First-principles data

According to r2SCANh, perovskite lanthanum lutetium oxide has a calculated smallest direct band-gap energy E_g,dir of 5.92 eV, a calculated SOC-corrected band gap of 5.83 eV, a D_calc of 8.23 g/cm³ and a formation energy ΔE_cp relative to the most competing phases of -12 meV atom⁻¹. When it is measured, the optical gap is 5.6 eV (perovskite) and the optical gap is 5.6 eV (at an unstated temperature, on a single crystal).
According to TASK, Hf2TiO6 (Pbcn) has a calculated E_g of 4.23 eV.
According to r²SCAN, the (105) MnCoGa surface (I4mm) has a specific surface energy of 1.77 J m-2.
At the r2SCAN+rVV10 level, the (110) Ag2SnTeSe2 surface (Cmc2_1) shows a specific surface energy of 0.38 J m-2.
At the r2SCAN+DMFT at 600 K with a fixed double counting level, CoPt3 (Pm-3m) (remark: with mostly assumed scattering) shows a κ_el (DMFT, PM phase, T = 600 K) of 50.9 W/(m K).
According to the spin-polarised Bethe-Salpeter equation (on G0W0's levels from HSE06), KCrV2O7 (P2/c) has a BSE energy of the first d-d exciton of 2.14 eV.
At the derived from AMSET without the carriers' screening of phonons (r2SCAN's bands fitted to HSE06's, with spin-orbit coupling), and from the phonons' Boltzmann equation (r2SCAN+rVV10) level, Mg2HgS3 (Cmc2_1) (temperature: 300) shows a peak n-type ZT at 600 K with the lattice thermal conductivity scaled from 300 K of 0.132.
According to r²SCAN, CuZn2InSe4 (I-42m) has a total magnetic moment per atom of 0.00 Bohr magnetons per atom.
According to G0W0@r2SCAN, LiTiO2 (I4_1/amd) has a reduction in band dispersion at E_F by G₀W₀ corrections to r²SCAN of 6 %, a G0W0 occupied bandwidth (r2SCAN starting point) of 1.13 eV and a G0W0 quasiparticle weight at the Fermi level (r2SCAN starting point) of 0.574.
At the r²SCAN level, the (201) infinite-layer NdNiO2 surface shows a WF of 2.19 eV.
At the r²SCAN level, Sc11Ga10 (I4/mmm) shows a width of the photon-energy range with indefinite permittivity of 0.00 eV, a metric chroma (C*) of 9, a color coordinate L* of 79, a red–green coordinate a* of 0.00, a b* value of 9 and a minimum plasma frequency over polarization directions of 1.11 eV.
According to r²SCAN, Ba4ZrN4 (P-1) has an average volume per atom of 22.6 Å^3/atom.
According to r2SCAN+rVV10, stannite-type Cu2CdGeTe4 has a D_calc of 6.06 g/cm³, a formation energy ΔE_cp relative to the most competing phases of 13 meV atom⁻¹ and an atomization energy per atom of 3.16 eV per atom. In experiments on it, the density is 6.05 g/cm³ (tetragonal).
According to r2SCAN+rVV10, PrP2 (praseodymium diphosphide) (P2_1/c) (remark: 4f moments left out) has a total magnetic moment per atom of 0.00 Bohr magnetons per atom.
According to AMSET without the carriers' screening of phonons (r2SCAN's bands fitted to HSE06's, with spin-orbit coupling), Rb2Mg2S3 (C2/m) has a polar optical phonon (POP) fraction of intrinsic hole scattering at 600 K of 95 %, a p-type power factor anisotropy at 600 K (AMSET, best-axis peak over worst-axis value at the same doping) of 172.2, a maximum p-type power factor along the best axis at 600 K from AMSET of 3.8 μW/(cm K²), an AMSET-predicted p-type electrical conductivity at a carrier density of 10¹⁹ cm⁻³ and T = 600 K of 1 S/cm and a hole mobility at p = 10¹⁹ cm⁻³ and 600 K (AMSET) of 0.0 cm²/(V s).
According to r²SCAN, Rb2AgScCl6 (Fm-3m) has a calculated E_g of 3.58 eV.